Simulation summary

Co3Ir3W2 (space group Pm, no. 6) / DFT-PBEsol / atomic volume: 12.9 A^3/atom
AuCa8Pd5Zn2 (space group Fmm2, no. 42), Fmm2 order with 50% unlike pairs / DFT-PBEsol / atomic volume: 23.6 A^3/atom
Cu2ZnTiS4 (space group I-4) / HSE12s (remark: doubtful) / hole effective mass m_h* harmonically averaged over directions: 1.191 m0
CoPt7 (space group Fm-3m, no. 225) / r2SCAN+rVV10 / atomic volume: 14.8 A^3/atom
AsCl3Mg3 (space group Pm, no. 6) / GAM / formation energy per atom: -1.04 eV atom⁻¹
CuPt-ordered InAs0.5Sb0.5 / DFT-r2SCAN / D(E) averaged from about 0.2 eV below to about 0.2 eV above E_F: 0.027 states/eV per atom
vacancy-ordered double perovskite Cl6Cs2Pt (space group Fm-3m, no. 225), +0.8% uniaxial strain along [110] / DFT-PBEsol (remark: without LO-TO splitting) / highest phonon wavenumber at q = 0 (without LO–TO splitting): 334 cm^-1 [measured: unstrained Cl6Cs2Pt (Fm-3m): highest zone-centre phonon = 338.9 cm⁻¹ (low-temperature Raman)]
AgF5Mg2 (space group Cmcm, no. 63), -2% biaxial strain in the (001) plane / DFT-HSE06 / maximum distance from Ag to its first-shell neighbors: 2.431 angstrom / strain perpendicular to the (001) plane: 1.802 %
C6N4 (space group P21/c, no. 14), at 4 GPa / HSE03 / calculated minimum direct energy gap: 2.558 eV
ordered W0.625Mo0.375 (space group P4/mmm, no. 123) / SevenNet-l3i5 (machine-learned potential) / elastic constant C44: 68.62 GPa / VRH Poisson's ratio: 0.386 / polycrystalline longitudinal sound velocity: 5.078 km/s / aggregate shear-wave velocity V_S: 2.185 km/s / elastic Debye temperature θ_D: 291.2 K
AlGa2Gd3Pd3 (space group Amm2, no. 38) / DFT-PBEsol / calculated electronic band gap: 0.00 eV
GeSiC (space group Ima2), at 3 GPa / DFT-PBEsol / D(E) averaged from about 0.2 eV below to about 0.2 eV above E_F: 0.379 states/eV per atom
Au3S3TeV (space group R3m, no. 160) / DFT-r2SCAN / formation energy per atom: -0.32 eV atom⁻¹
ZrSi4C5 (space group P3m1) / DFT-PBEsol (remark: doubtful) / hole effective mass m_h* harmonically averaged over directions: 0.524 m0
CNVZr (space group R3m, no. 160), -1% uniaxial strain along [0001] / DFT (LDA) / calculated electronic band gap: 0.00 eV
CH3F2NOS (space group P-1), at 2 GPa / DD-r2SCANH / calculated minimum direct energy gap: 9.621 eV